DFT results

Measurements on Sr3Cu2Sc2O5S2 (I4/mmm) find a = 4.076, c = 25.985 Å (diffraction). When tetragonal Sr3Cu2Sc2O5S2 (space group I4/mmm) is calculated with HSE06, the cell length a is 4.066 Å and the c is 26.049 Å.
We ran r2SCAN on tetragonal intermetallic RuIn3 (space group P4_2/mnm) and found that its average volume per atom is 22.5 Å^3/atom.
When rutile-type IrO2 is calculated with PBE0, the net magnetic moment μ is 0.08 μB per atom.
When hexagonal Ba4Ge3S9Cl2 (space group P6_3) is calculated with r2SCAN, the ΔHf is -1.61 eV/atom.
When PrH2 (Fm-3m) is measured, the formation enthalpy is -200 kJ/mol (single crystal, 298 K). When fluorite-type PrH2 is calculated with SCAN, the ΔHf is -0.72 eV/atom.
Measurements on BeAlSiO4(OH) (P21/c) find a refractive index of 1.655 (euclase, single crystal, at 589 nm, single value) and a size of the birefringence of 0.019 (euclase, single crystal, at 589 nm). When euclase (BeAlSiO4(OH)) is calculated with HSEsol (remark: of the electrons alone, at long wavelengths), the index of refraction (n) is 1.65 and the birefringence Δn is 0.0203.
In the lab, CsPbCl3 (Pm-3m) shows a = 5.605 Å (perovskite, high-temperature form, above 47 C). We ran rev-vdW-DF2 on α-CsPbCl3 and found that its cell length a is 5.656 Å.
Experiment gives CuSbS2 (Pnma) a volume of 20.70 Å³/atom (diffraction). We ran AM05 on chalcostibite CuSbS2 and found that its average volume per atom is 20.1 Å^3/atom.
In experiments on Tl2TeI6 (P21/c), the volume is 40.12 Å³/atom (diffraction). When monoclinic Tl2TeI6 (space group P2_1/c) is calculated with BEEF-vdW, the average volume per atom is 46.7 Å^3/atom.
When tetragonal barium gadolinium niobium oxide (Ba2GdNbO6) (space group I4/m) is calculated with r2SCAN+D3, the net magnetic moment μ is 0.70 μB per atom.
In the lab, CsCeCdSe3 (Cmcm) shows a volume of 32.91 Å³/atom (153 K, diffraction). When orthorhombic cesium cerium cadmium selenide (CsCeCdSe3) (space group Cmcm) is calculated with revPBE, the average volume per atom is 36.8 Å^3/atom.
In the lab, SnS (Pnma) shows a band gap of 1.08 eV (orthorhombic). When herzenbergite (SnS) is calculated with r2SCANh, the computed Eg is 1.55 eV.
When FeCO3 (R-3c) is measured, the refractive index is 1.789 (calcite type, geometric mean of ordinary (twice) and extraordinary indices) and the size of the birefringence is 0.24 (siderite, at 589 nm). When calcite-type FeCO3 (geometry: r2SCAN-rVV10) is calculated with HSE06 (remark: on the structure from r²SCAN+rVV10, of the electrons alone, at long wavelengths), the index of refraction (n) is 1.80 and the birefringence Δn is 0.228.
Experimentally, Co2MnGe (Fm-3m) has a = 5.749 Å (Heusler). When cubic cobalt manganese germanide (Co2MnGe) (space group Fm-3m) is calculated with PBEsol, the cell length a is 5.655 Å.
When portlandite (Ca(OH)2) is calculated with HSE06+D3 (remark: the highest polar mode's), the ωTO(Γ) is 3873 cm^-1.
When SiSe2 (Ibam) is measured, a = 5.998 Å (structure determination, on the paper's own axes). We ran vdW-DF2 on orthorhombic SiSe2 (space group Ibam) and found that its cell length a is 6.066 Å, its cell parameter along the b axis is 10.181 Å and its c is 6.088 Å.
In the lab, NaB15 (Imma) shows a = 5.847, b = 10.298, c = 8.415 Å (diffraction, on the paper's own axes). We ran optB86b-vdW on orthorhombic sodium boride (NaB15) (space group Imma) and found that its cell length a is 5.841 Å, its cell parameter along the b axis is 10.286 Å and its c is 8.434 Å.
We ran PBEsol on orthorhombic cesium thulium zinc telluride (CsTmZnTe3) (space group Cmcm) (remark: 4f levels left out) and found that its computed direct gap Eg^dir is 1.26 eV.
We ran PBE0 on orthorhombic bismuth magnesium vanadium oxide (BiMg2VO6) (space group Pnma) and found that its computed direct gap Eg^dir is 5.42 eV.
When hexagonal Sc3In (space group P63/mmc) is calculated with r2SCAN, the atomization energy per atom is 4.00 eV/atom.
Experiment gives Be3Al2Si6O18 (P6/mcc) a refractive index of 1.575 (beryl, single crystal, at 589 nm, mean index, emerald variety) and a size of the birefringence of 0.006 (beryl, single crystal, at 589 nm). When Be3Al2Si6O18 (space group P6/mcc) is calculated with r2SCAN0 (remark: of the electrons alone, at long wavelengths), the index of refraction (n) is 1.53 and the birefringence Δn is 0.00171.
We ran revPBE+D3 on beta-K2SO4-type Tl2SeO4 (remark: D3 may have made this false) and found that its computed direct gap Eg^dir is 3.58 eV.
When Sb2S3 (Pnma) is measured, the formation enthalpy is -36 kcal/mol (298 K). We ran r2SCANh on stibnite Sb2S3 (space group Pnma) and found that its ΔHf is -0.29 eV/atom.
In the lab, Ti3O5(OH)2 (layered trititanate, C2/m) shows a band gap of 3.65 eV (nanostructure, UV-vis diffuse reflectance). We ran HISS on monoclinic Ti3O5(OH)2 (space group C2/m) (geometry: r2SCAN-rVV10) and found that its computed direct gap Eg^dir is 5.62 eV.
When cubic intermetallic LaIn3 (space group Pm-3m) is calculated with r2SCAN+rVV10, the average volume per atom is 26.6 Å^3/atom.
Measurements on Mg3Bi2 (amorphous) find an optical gap of 0.15 eV (film, possibly lowered by composition fluctuations, optical measurements). We ran SCAN on α-Mg3Bi2 (space group P-3m1) and found that its computed Eg is 0.00 eV.
Measurements on RbI (Fm-3m) find a volume of 49.21 Å³/atom (diffraction). We ran revPBE on B1 RbI and found that its average volume per atom is 57.3 Å^3/atom.
When orthorhombic intermetallic YGa (space group Cmcm) is calculated with RPBE, the net magnetic moment μ is 0.00 μB per atom.
In the lab, ScPt (Pm-3m) shows a = 3.27 Å (CsCl type). When CsCl-type ScPt is calculated with optB86b-vdW, the cell length a is 3.277 Å.
In experiments on ScAg (Pm-3m), the formation enthalpy is -52.5 kJ/mol. We ran LAK on B2 ScAg (space group Pm-3m) and found that its ΔHf is -0.10 eV/atom.
Experimentally, SrO (Fm-3m) has a bulk modulus of 91 GPa (halite, 298 K, isothermal). We ran PET-MAD, Reuss's bound at 300 K, on a structure that the potential relaxed and DFT didn't on B1 SrO and found that its K0 is 88 GPa.
When γ'-MoC is calculated with vdW-DF2, the C33 is 394 GPa, the C44 is 95.6 GPa and the C66 is 149 GPa.